Calculated properties

crystal  space group  case  method  remark  result  lab value
orthorhombic BFeNi  Fmmm  -3% biaxial strain in the (010) plane  optB88-vdW  -  density of states N(E) averaged over approximately E_F ± 0.2 eV 0.853 states/eV per atom; near-E_F spin polarization -9.79 %; highest spin moment of any atom 1.572 μ_B  -
orthorhombic Ba₂F₃N₃Ru₂  Fmm2  +1.6% uniaxial strain along [100], other dimensions held  LDA  -  density of states N(E) averaged over approximately E_F ± 0.2 eV 0.198 states/eV per atom  -
trigonal CSi₂  P3̄m1  -  LDA  -  density of states N(E) averaged over approximately E_F ± 0.2 eV 0.184 states/eV per atom  -
orthorhombic AuIn₄  Ccce  +2% biaxial strain in the (010) plane, other dimensions held  vdW-DF2  -  density of states N(E) averaged over approximately E_F ± 0.2 eV 0.517 states/eV per atom; mean in-plane stress σ_∥ (positive = tensile) 0.894 GPa  -
hcp Ru  P6₃/mmc  -  PBEsol  -  density of states N(E) averaged over approximately E_F ± 0.2 eV 0.790 states/eV per atom  -
orthorhombic Ge₂Si₂TiZr  F222  -  LAK  -  density of states N(E) averaged over approximately E_F ± 0.2 eV 0.331 states/eV per atom  -
tetragonal GeNb₂SiV₂  P4mm  -  r²SCAN  -  density of states N(E) averaged over approximately E_F ± 0.2 eV 0.497 states/eV per atom  -
tetragonal V₄Zn₅  I4/mmm  -0.8% biaxial strain in the (001) plane  LDA  -  density of states N(E) averaged over approximately E_F ± 0.2 eV 0.677 states/eV per atom; elastic strain energy 0.832 meV atom⁻¹; mean in-plane stress σ_∥ (positive = tensile) -1.079 GPa  -
cubic Ba₂CaO₆Os  Fm3̄m  +2.25% biaxial strain in the (111) plane, other dimensions held  PBEsol  -  density of states N(E) averaged over approximately E_F ± 0.2 eV 0.504 states/eV per atom; near-E_F spin polarization 72.26 %; highest spin moment of any atom 1.182 μ_B; elastic strain energy 11.21 meV atom⁻¹; mean in-plane stress σ_∥ (positive = tensile) 5.542 GPa  -
orthorhombic GeMoSi₃W  Amm2  -0.75% uniaxial strain along [001]  PBE  doubtful  density of states N(E) averaged over approximately E_F ± 0.2 eV 0.104 states/eV per atom  -
Ru3Zr2N5  R-3m  -  revPBE  -  density of states N(E) averaged over approximately E_F ± 0.2 eV 0.377 states/eV per atom  -
tetragonal Fe₃MnNiPt  P4mm  -1.5% biaxial strain in the (001) plane  PBEsol  doubtful  density of states N(E) averaged over approximately E_F ± 0.2 eV 0.871 states/eV per atom; near-E_F spin polarization 1.83 %; highest spin moment of any atom 2.594 μ_B; elastic strain energy 6.495 meV atom⁻¹; mean in-plane stress σ_∥ (positive = tensile) -6.088 GPa  -
cubic CdInNb₆  Pm3̄  -  PBEsol  -  density of states N(E) averaged over approximately E_F ± 0.2 eV 1.521 states/eV per atom  -
orthorhombic Hf₃MoN₄  Cmmm  -  PBEsol  -  density of states N(E) averaged over approximately E_F ± 0.2 eV 0.267 states/eV per atom  -
trigonal S₃TaTeTi  P3m1  on the lattice of TaMoS3Te  r²SCAN  -  density of states N(E) averaged over approximately E_F ± 0.2 eV 0.642 states/eV per atom  -
rhombohedral Fe₂IrOsTa₄  R3̄m  -3.6% uniaxial strain along [0001], other dimensions held  PBEsol  -  density of states N(E) averaged over approximately E_F ± 0.2 eV 0.806 states/eV per atom; near-E_F spin polarization 27.42 %; highest spin moment of any atom 1.620 μ_B; elastic strain energy 25.88 meV atom⁻¹; stress along the uniaxial loading direction (positive for tension) -15.97 GPa  -
tetragonal SbTeTh  P4/nmm  +0.5% biaxial strain in the (001) plane  PBEsol  -  density of states N(E) averaged over approximately E_F ± 0.2 eV 0.481 states/eV per atom; elastic strain energy 0.682 meV atom⁻¹; mean in-plane stress σ_∥ (positive = tensile) 0.720 GPa  -
γ'-MoC  P63/mmc  -  LDA  -  density of states N(E) averaged over approximately E_F ± 0.2 eV 0.354 states/eV per atom  -
hexagonal PW  P6₃mc  -  RPBE  -  density of states N(E) averaged over approximately E_F ± 0.2 eV 0.677 states/eV per atom  -
orthorhombic BaBiPd₂Sb  Pmm2  -  WC  -  density of states N(E) averaged over approximately E_F ± 0.2 eV 0.548 states/eV per atom  -
GaInN2  P4/mmm  -  PBEsol  doubtful  density of states N(E) averaged over approximately E_F ± 0.2 eV 0.123 states/eV per atom  -
hexagonal Se₄TaV  P6̄m2  -0.8% biaxial strain in the (0001) plane  PBE+D3(BJ)  -  density of states N(E) averaged over approximately E_F ± 0.2 eV 0.626 states/eV per atom; near-E_F spin polarization -20.87 %; highest spin moment of any atom 0.808 μ_B; elastic strain energy 1.758 meV atom⁻¹; mean in-plane stress σ_∥ (positive = tensile) -1.634 GPa  -
Te₂V  -  two-dimensional crystal, +0.75% uniaxial strain in its plane, at right angles to a shortest lattice vector  PBE  doubtful  density of states N(E) averaged over approximately E_F ± 0.2 eV 0.622 states/eV per atom; near-E_F spin polarization 14.53 %  -
orthorhombic AgAuCu₂  Pmm2  +0.5% biaxial strain in the (001) plane  LDA (VWN)  doubtful  density of states N(E) averaged over approximately E_F ± 0.2 eV 0.287 states/eV per atom  -
rhombohedral AlNPSb  R3m  on the lattice of GaAlNP  PBE  -  density of states N(E) averaged over approximately E_F ± 0.2 eV 0.398 states/eV per atom; average Fermi velocity 5.182 10⁵ m/s  -
monoclinic C₂HfN₃Zr₄  Cm  -1.6% biaxial strain in the (001) plane  PBE  -  density of states N(E) averaged over approximately E_F ± 0.2 eV 0.246 states/eV per atom; elastic strain energy 10.99 meV atom⁻¹; mean in-plane stress σ_∥ (positive = tensile) -9.107 GPa  -
orthorhombic HfSi₄Ti₂Zr  Pmmm  -  PBEsol  -  density of states N(E) averaged over approximately E_F ± 0.2 eV 0.538 states/eV per atom  -
fcc Co  -  -  r²SCAN  -  density of states N(E) averaged over approximately E_F ± 0.2 eV 0.646 states/eV per atom; average Fermi velocity 5.410 10⁵ m/s; near-E_F spin polarization -60.57 %; polycrystalline shear modulus in the Voigt-Reuss-Hill approximation 108.6 GPa; isotropic Young's modulus in the Voigt–Reuss–Hill (VRH) scheme 278.5 GPa; elastic stiffness constant C11 287.9 GPa  Young's modulus 199.7 GPa (β (fcc), 298 K), C11 225 GPa (298 K); Co (P63/mmc): shear modulus 77 GPa (polycrystal, 298 K)
tetragonal Al₄Au₄BaTi  P4mm  -  PBE  -  density of states N(E) averaged over approximately E_F ± 0.2 eV 0.591 states/eV per atom; near-E_F spin polarization 11.24 %; highest spin moment of any atom 0.744 μ_B  -
C54 Si₂Ti  Fddd  at 16 GPa  PBE  -  density of states N(E) averaged over approximately E_F ± 0.2 eV 0.340 states/eV per atom  -
trigonal As₃BIn₂  P3m1  -  PBE  -  density of states N(E) averaged over approximately E_F ± 0.2 eV 0.068 states/eV per atom  -
orthorhombic AuSb₂Sn₂  Aea2  -2% biaxial strain in the (001) plane  PBEsol  doubtful  density of states N(E) averaged over approximately E_F ± 0.2 eV 0.480 states/eV per atom; elastic strain energy 4.333 meV atom⁻¹  -